GFN1-xTB (tight binding) run on Al8P4As3Sb [P3m1] finished: elastic constant C44 = 12.28 GPa, Poisson's ratio (Hill average) = 0.378, Vickers hardness (empirical estimate) = 2.754 GPa, longitudinal speed of sound in a polycrystal = 5.348 km/s, transverse speed of sound in a polycrystal = 2.366 km/s, elastic Debye temperature = 284.3 K
HSEsol run on intermetallic TiAg2Al [Fm-3m] finished: elastic constant C44 = 84.90 GPa, Poisson's ratio (Hill average) = 0.377
MACE-MPA-0+D3(BJ) (machine-learned potential) run on rhombohedral LaAlO3 [R-3c] (remark: doubtful: the cell is unstable against strain in DFT) finished: elastic constant C44 = 108.7 GPa, Poisson's ratio (Hill average) = 0.269, longitudinal speed of sound in a polycrystal = 7.206 km/s, transverse speed of sound in a polycrystal = 4.048 km/s, elastic Debye temperature = 604.1 K [measured: C44 121 GPa (Brillouin scattering and ultrasound)]
SevenNet-0 (machine-learned potential) run on Hg2Mg3S4Se [R3m] finished: elastic constant C44 = 11.06 GPa, Poisson's ratio (Hill average) = 0.365, longitudinal speed of sound in a polycrystal = 3.893 km/s, transverse speed of sound in a polycrystal = 1.792 km/s, elastic Debye temperature = 204.5 K
PET-OMAD-S (machine-learned potential) run on Li2CaPbCl6 [R3] finished: elastic constant C44 = 12.55 GPa, Poisson's ratio (Hill average) = 0.299, longitudinal speed of sound in a polycrystal = 3.406 km/s, transverse speed of sound in a polycrystal = 1.825 km/s, elastic Debye temperature = 212.2 K
DFT (r2SCAN) run on MnCo4Fe4 [I4/mmm] (remark: doubtful: it relaxed to a cell whose proportions differ from the given one's by over 8%) finished: elastic constant C44 = 43.57 GPa, largest spin moment on one atom = 3.470 μB
SevenNet-0+D3(BJ) (machine-learned potential) run on VAsO5 [P4/nmm] finished: elastic constant C44 = 9.81 GPa, Poisson's ratio (Hill average) = 0.261
DFT (r2SCAN) run on intermetallic HfCo5 [F-43m] finished: elastic constant C44 = 99.54 GPa, largest spin moment on one atom = 1.878 μB, Poisson's ratio (Hill average) = 0.336, longitudinal speed of sound in a polycrystal = 5.109 km/s, transverse speed of sound in a polycrystal = 2.542 km/s, elastic Debye temperature = 366.1 K
MACE-MPA-0 (machine-learned potential) run on intermetallic WRu8 [I4/mmm] finished: elastic constant C44 = 236.2 GPa, Poisson's ratio (Hill average) = 0.262, longitudinal speed of sound in a polycrystal = 6.715 km/s, transverse speed of sound in a polycrystal = 3.811 km/s, elastic Debye temperature = 520.0 K
PET-OMat-S (machine-learned potential) run on intermetallic CsKZn2Bi2 [P-3m1] finished: elastic constant C44 = 7.61 GPa, Poisson's ratio (Hill average) = 0.205, longitudinal speed of sound in a polycrystal = 2.529 km/s, transverse speed of sound in a polycrystal = 1.540 km/s, elastic Debye temperature = 150.3 K
PET-MAD-S 1.6 (machine-learned potential) run on Ti2PBi [P6_3/mmc] finished: elastic constant C44 = 93.01 GPa, Poisson's ratio (Hill average) = 0.234, longitudinal speed of sound in a polycrystal = 5.189 km/s, transverse speed of sound in a polycrystal = 3.059 km/s, elastic Debye temperature = 380.6 K
Stillinger-Weber (force field) run on Cd2HgS2Te [I-4m2] finished: elastic constant C44 = 31.57 GPa, Poisson's ratio (Hill average) = 0.299, longitudinal speed of sound in a polycrystal = 3.789 km/s, transverse speed of sound in a polycrystal = 2.029 km/s, elastic Debye temperature = 222.9 K
PET-OMat-S (machine-learned potential) run on intermetallic PdNi12Ag3 [P4/mmm] finished: elastic constant C44 = 99.44 GPa, Poisson's ratio (Hill average) = 0.322, longitudinal speed of sound in a polycrystal = 5.271 km/s, transverse speed of sound in a polycrystal = 2.704 km/s, elastic Debye temperature = 390.5 K
PET-MAD-S 1.6 (machine-learned potential) run on yttrium tin nitride (Y5Sn3N8) [R-3m] finished: elastic constant C44 = 97.99 GPa, Poisson's ratio (Hill average) = 0.183, longitudinal speed of sound in a polycrystal = 6.253 km/s, transverse speed of sound in a polycrystal = 3.893 km/s, elastic Debye temperature = 525.9 K
PET-OMat-S (machine-learned potential) run on Mo4SiC2P [P-6m2] finished: elastic constant C44 = 143.1 GPa, Poisson's ratio (Hill average) = 0.292, longitudinal speed of sound in a polycrystal = 6.742 km/s, transverse speed of sound in a polycrystal = 3.651 km/s, elastic Debye temperature = 519.5 K
PET-OMat-S (machine-learned potential) run on Ca8InN4 [R-3m] finished: elastic constant C44 = 3.17 GPa, Poisson's ratio (Hill average) = 0.303
MACE-MPA-0 (machine-learned potential) run on intermetallic Ti5Pt3 [P4/mmm] (remark: doubtful: it relaxed to a cell whose proportions differ from the given one's by over 8%) finished: elastic constant C44 = 81.81 GPa, Poisson's ratio (Hill average) = 0.368, longitudinal speed of sound in a polycrystal = 4.906 km/s, transverse speed of sound in a polycrystal = 2.245 km/s, elastic Debye temperature = 298.9 K
DFT (r2SCAN) run on gadolinium oxide (Gd2O3) [P6_3/mmc] finished: elastic constant C44 = 58.09 GPa, largest spin moment on one atom = 6.747 μB, Poisson's ratio (Hill average) = 0.324, longitudinal speed of sound in a polycrystal = 5.289 km/s, transverse speed of sound in a polycrystal = 2.697 km/s, elastic Debye temperature = 356.9 K [measured: Gd2O3 (C2/m): Debye temperature 362 K (polycrystal, from elastic constants, sonic resonance); Gd2O3 (cubic, Ia-3): Poisson's ratio 0.276 (293 K)]
SevenNet-0 (machine-learned potential) run on intermetallic Pd2Fe2Co3 [R3m] finished: elastic constant C44 = 28.59 GPa, Poisson's ratio (Hill average) = 0.386, longitudinal speed of sound in a polycrystal = 4.795 km/s, transverse speed of sound in a polycrystal = 2.067 km/s, elastic Debye temperature = 297.8 K
rev-vdW-DF2 run on tin selenide (SnSe2) [R-3m], using the ZrSe2 cell parameters finished: elastic constant C44 = 5.66 GPa, Poisson's ratio (Hill average) = 0.290
PET-MAD-S 1.6+D3(BJ) (machine-learned potential) run on ordered InTe0.5Se0.5 [P6_3mc] finished: elastic constant C44 = 8.36 GPa, Poisson's ratio (Hill average) = 0.276
DFT-PBEsol run on BaCaRuAlO6 [F-43m] (remark: not the ground state) finished: elastic constant C44 = 111.8 GPa, largest spin moment on one atom = 1.366 μB, Poisson's ratio (Hill average) = 0.258, longitudinal speed of sound in a polycrystal = 7.310 km/s, transverse speed of sound in a polycrystal = 4.172 km/s, elastic Debye temperature = 612.2 K
MACE-MPA-0 (machine-learned potential) run on intermetallic FeAgCu2 [I-4m2] finished: elastic constant C44 = 65.90 GPa, Poisson's ratio (Hill average) = 0.355, longitudinal speed of sound in a polycrystal = 4.606 km/s, transverse speed of sound in a polycrystal = 2.184 km/s, elastic Debye temperature = 305.8 K
DFT-PBEsol run on HfNb2N [P4/nmm] finished: elastic constant C44 = 51.14 GPa, Poisson's ratio (Hill average) = 0.360, longitudinal speed of sound in a polycrystal = 5.277 km/s, transverse speed of sound in a polycrystal = 2.466 km/s, elastic Debye temperature = 337.1 K